First-principles data

Y2LuCrO (P4/mmm), at 15 GPa by TASK => net magnetization 0.80 μ_B/atom
CoNi3 (R-3m), +0.8% biaxial strain in the (0001) plane by LDA => net magnetization 0.85 μ_B/atom [expt.: unstrained CoNi3 (Fm-3m): saturation moment per atom 0.9 μB (extrapolated to 0 K and infinite field, magnetic induction)]
ilmenite NiTiO3 (R-3), +4.5% uniaxial strain along [1-100] by AM05+U (remark: not the ground state) => net magnetization 0.40 μ_B/atom [expt.: unstrained NiTiO3 (R-3): saturation moment per atom 0.446 μB (in a saturating field, 1.5 K, pulsed-field magnetisation)]
tetragonal AuCo (P4/nmm) by WC => net magnetization 0.84 μ_B/atom
Heusler Co2GaMn (Fm-3m), -2% biaxial strain in the (111) plane by TPSS => net magnetization 1.02 μ_B/atom [expt.: unstrained Co2GaMn (L21, Fm-3m): saturation moment per atom 1.01 μB (spontaneous magnetisation at 4.2 or 5 K)]
tetragonal Co3Fe2Pd (P4mm) by r2SCAN => net magnetization 2.01 μ_B/atom
monoclinic HfI6V (C2/m), +1.5% biaxial strain in the (0001) plane by rVV10 => net magnetization 0.00 μ_B/atom
trigonal MoSe3TeV (P3m1), on the lattice of TaMoSe3Te by rVV10 => net magnetization 0.15 μ_B/atom
tetragonal Ir2MnTa (P4/mmm) by WC => net magnetization 0.45 μ_B/atom
ScSbNi2O6 (R3) by EV93 (remark: not the ground state) => net magnetization 0.40 μ_B/atom
CuAl2-type FeGe2 by HSEsol => net magnetization 0.68 μ_B/atom
CoPt5Fe2 (I4/mmm) by LDA+SOC => net magnetization 1.18 μ_B/atom
L12 PtNi3 (Pm-3m), +1% biaxial strain in the (001) plane by LDA => net magnetization 0.58 μ_B/atom [expt.: unstrained PtNi3 (Cu3Au type (L1_2), ordered, Pm-3m): saturation moment per atom 0.38 μB (annealed, ordered; extrapolated to 0 K)]
orthorhombic CuO3Si (Pmma) by LDA (remark: not the ground state; doubtful: the run may have ended in a false, metastable or unconverged electronic or spin state) => net magnetization 0.00 μ_B/atom
rhombohedral KSe2Sm (R-3m) by WC => net magnetization 1.25 μ_B/atom
tetragonal CoIn2Sc3 (P4/mmm) by HSE06 => net magnetization 0.11 μ_B/atom
L12 CrPd3 (Pm-3m), +4.5% shear strain between [110] and [001] by r2SCAN (remark: not the ground state) => net magnetization 0.80 μ_B/atom
monoclinic AlAs4GaInV (Pm) by LMBJ => net magnetization 0.25 μ_B/atom
tetragonal Co4Cu5 (I4/mmm), on the lattice of Co4Pt5 by r2SCAN => net magnetization 0.88 μ_B/atom
GdSH (P63/mmc) by rev-vdW-DF2+U => net magnetization 2.33 μ_B/atom
cubic IrV (Pm-3m) by TM => net magnetization 0.85 μ_B/atom
WRe3S6Te2 (P3m1) by r2SCAN => net magnetization 0.13 μ_B/atom
monoclinic Hf2S4Se4TaV (C2/m) by PBEsol+SOC => net magnetization 0.15 μ_B/atom
orthorhombic As4Ba2CoIr3 (C222) by PBEsol+SOC => net magnetization 0.07 μ_B/atom
trigonal LaMnO6Sb (P312), -3% biaxial strain in the (10-10) plane, other dimensions held by LDA => net magnetization 0.33 μ_B/atom
tetragonal Ni2Si4TiV (P4/mmm) by PBEsol+SOC => net magnetization 0.09 μ_B/atom
tetragonal CrPt5 (P4/mmm) by AM05 => net magnetization 0.13 μ_B/atom
tetragonal BiNd2O2 (I4/mmm) by PBEsol+SOC => net magnetization 1.21 μ_B/atom
tetragonal MnPt (P4/mmm), +0.8% uniaxial strain along [001] by rev-vdW-DF2 => net magnetization 0.00 μ_B/atom
Ni8Sn (I4/mmm), +3% biaxial strain in the (001) plane, other dimensions held by PBEsol => net magnetization 0.30 μ_B/atom
cubic F6MnRb2V (Fm-3m) by PBEsol+U => net magnetization 0.20 μ_B/atom
MnCo5Ni2 (I4/mmm), on the lattice of MnCo5Pt2 by r2SCAN+rVV10 => net magnetization 1.82 μ_B/atom